- Fe (Fm-3m): GGA-PBE (remark: doubtful) volume per atom 10.2 Å³ per atom; vs measured: volume = 11.58 Å³/atom (diffraction)
- BiGaPd3S2 (R-3m), under biaxial strain of +3% in the (10-10) plane, other dimensions fixed: GGA-PBE average nearest-neighbor distance 2.541 Å, distance from bismuth to the closest atom in its first coordination shell 2.987 Å, longest Bi–neighbour distance in the first coordination sphere 3.008 Å
- AlFe2V (I4/mmm), at the lattice parameters of MnFe2Al: GGA-PBEsol arithmetic mean of the Voigt and Reuss shear moduli 157.7 GPa, aggregate Young's modulus Y (VRH) 394.5 GPa, C11 472.2 GPa, C12 161.1 GPa, C13 155.5 GPa, C33 481.7 GPa
- Ni: DFT-LDA net magnetic moment μ 0.58 μB per atom; vs measured: saturation moment per atom = 0.62 μB (ground state)